trigonal ScCu2GaO4 (P-3m1), +1.6% [0001] uniaxial strain; DFT (LDA); calculated minimum vertical band gap: 1.502 eV
zinc-blende GaAs (F-43m), +1% [110] uniaxial strain; PBEsol0; calculated minimum vertical band gap: 1.417 eV [experimental value: unstrained GaAs (F-43m): band gap 1.43 eV (bulk)]
rhombohedral ordered CoSi0.25Ge0.75 (R3), (0001)-plane biaxial strain: +2%; DFT-PBEsol; V/N: 11.9 A^3/atom
trigonal ordered SnPtS3.5Se0.5 (P3m1), (0001)-plane biaxial strain: -0.75%; PBE+D3(BJ); unit-cell parameter a: 3.607 Å; cell length c: 21.61 Å; volumetric mass density: 6.348 g cm⁻³; mean nearest-neighbor separation: 2.492 Å; minimum first-shell distance around Sn: 2.565 Å; distance from tin to the furthest atom in its first coordination sphere: 2.666 Å
WSeTe, 2D sheet; DFT-PBEsol; unit-cell parameter a: 3.380 Å; cell length b: 5.829 Å; mean nearest-neighbor separation: 2.584 Å; geometric thickness (center to center of the outermost atoms): 3.769 Å
cubic NbWCo4 (F-43m); PET-OMat-S (machine-learned potential); softest optical mode frequency at q = 0 (negative if unstable): -56.57 cm⁻¹
orthorhombic SiS2 (Ibam), at 8 GPa; revPBE+D3(BJ); calculated electronic band gap: 2.10 eV
bcc Fe (Im-3m); SevenNet-0 (machine-learned potential); longitudinal wave speed cL in a polycrystal: 4.593 km/s; transverse acoustic velocity vT in polycrystalline form: 2.627 km/s; Debye temperature from elastic constants: 384.8 K [experimental value: longitudinal speed of sound 5900 m/s (298 K), transverse speed of sound 3220 m/s, or 3.22 km/s, Debye temperature 460 K (α, calorimetric, specific heat)]
tetragonal CuO (P4_2/mmc), at 4 GPa; DFT-PBE; electronic density of states near the Fermi level (within about 0.2 eV): 0.567 states/eV per atom; mean Fermi speed: 2.910 10⁵ m/s
hexagonal HfWN2 (P-6m2); DFT-r2SCAN; electronic density of states near the Fermi level (within about 0.2 eV): 0.116 states/eV per atom; isotropic shear modulus μ (Hill approximation): 208.9 GPa; isotropic Young's modulus in the Voigt–Reuss–Hill (VRH) scheme: 513.3 GPa; elastic stiffness constant C11: 603.7 GPa; elastic stiffness constant C12: 184.1 GPa; elastic stiffness constant C13: 155.6 GPa
SnTa2CGe2 (I-4m2); r2SCAN+rVV10 (remark: doubtful: it includes the strain energy of another functional's geometry); enthalpy of formation: 0.26 eV atom⁻¹
trigonal FeCoO2 (P3m1), -1.5% [0001] uniaxial strain; MACE-MPA-0 (machine-learned potential); V/N: 10.6 A^3/atom
Sr2InMnO5F (Pmmm); MACE-MPA-0 (machine-learned potential) (remark: not the ground state); softest optical mode frequency at q = 0 (negative if unstable): -108.0 cm⁻¹
rhombohedral ordered AlP0.5As0.5 (R3m), +3% biaxial (0001) strain at constant perpendicular cell length; DFT-PBE; elastic strain energy: 21.56 meV/atom; mean in-plane stress σ∥ (positive = tensile): 4.875 GPa
orthorhombic Ti3MoAl8 (Imm2); PET-OMat-S (machine-learned potential); enthalpy of formation: -0.37 eV atom⁻¹
Ca3PSb (Pmm2), -2.25% biaxial strain in the (010) plane; DFT-PBEsol (remark: without LO-TO splitting); highest phonon wavenumber at q = 0 (without LO–TO splitting): 276 cm⁻¹
rhombohedral HfTiCN (R3m); DFT-PBEsol; electronic density of states near the Fermi level (within about 0.2 eV): 0.286 states/eV per atom
orthorhombic CO2 (Ima2), (010)-plane biaxial strain: -2%; PBE+D3(BJ); elastic strain energy: 7.389 meV/atom; mean in-plane stress σ∥ (positive = tensile): -6.518 GPa
ordered ZrS1.5Se0.5, 2D sheet, in-plane strain: +1.6%, biaxial; DFT-PBEsol (remark: doubtful); effective mass of electrons: 1.88 m0
hexagonal ScMoC2 (P6_3/mmc), lattice parameters set to ScCrC2 values; DFT-PBEsol; electronic density of states near the Fermi level (within about 0.2 eV): 0.409 states/eV per atom
CdBr2, 2D sheet; PBE+D3(BJ); mean 2D Young's modulus: 24.86 N/m
cubic Ti6GaPb (Pm-3); DFT-PBE; electronic density of states near the Fermi level (within about 0.2 eV): 1.425 states/eV per atom; spin polarisation near the Fermi level: 8.66 %; largest on-site spin moment: 0.053 Bohr magnetons
tetragonal ordered SrZr0.5Hf0.5O3 (I4/m); DFT-PBE; calculated electronic band gap: 3.94 eV
monoclinic ordered Hf0.25Zr0.25Ti0.5S2 (Pm), -3.6% biaxial (001) strain at constant perpendicular cell length; DFT-PBEsol; mean nearest-neighbor separation: 2.426 Å; minimum first-shell distance around S: 2.362 Å; distance from sulfur to the furthest atom in its first coordination sphere: 2.778 Å
Ca2NF (P-3m1); PBE+D3(BJ); calculated minimum vertical band gap: 1.729 eV
wurtzite InN (P63mc); DFT-HSE06; calculated minimum vertical band gap: 0.590 eV [experimental value: band gap 0.7 eV (photoluminescence)]
ScGa2In3N6 (C2/m), +3% uniaxial strain along [001], other dimensions held; DFT-r2SCAN (remark: doubtful); hole effective mass (harmonic mean over directions): 0.617 m0
Ti2NbC2N (I4mm), -3% uniaxial strain along [100]; DFT-PBEsol; electronic density of states near the Fermi level (within about 0.2 eV): 0.335 states/eV per atom; elastic strain energy: 14.60 meV/atom; uniaxial stress (tension positive): -15.36 GPa
tetragonal MgGa2GeN4 (I-4), (001)-plane biaxial strain: +0.75%; DFT-PBEsol; unit-cell parameter a: 4.538 Å; cell length c: 9.023 Å; volumetric mass density: 5.227 g cm⁻³; mean nearest-neighbor separation: 1.924 Å; minimum first-shell distance around Ge: 1.884 Å; distance from germanium to the furthest atom in its first coordination sphere: 1.884 Å
orthorhombic FeCoNi (Imm2), (001)-plane biaxial strain: +1%; DFT-PBE; total magnetic moment per atom: 1.62 μB/atom [experimental value: unstrained Fe0.3333Co0.3333Ni0.3333 (alloy, Fm-3m): saturation moment per atom 1.7 μB (5 K, SQUID magnetometry)]
orthorhombic Ca2In (Pnma); DFT-r2SCAN; calculated electronic band gap: 0.00 eV
rhombohedral GeSb2Se4 (R3m); DFT (LDA); V/N: 24.4 A^3/atom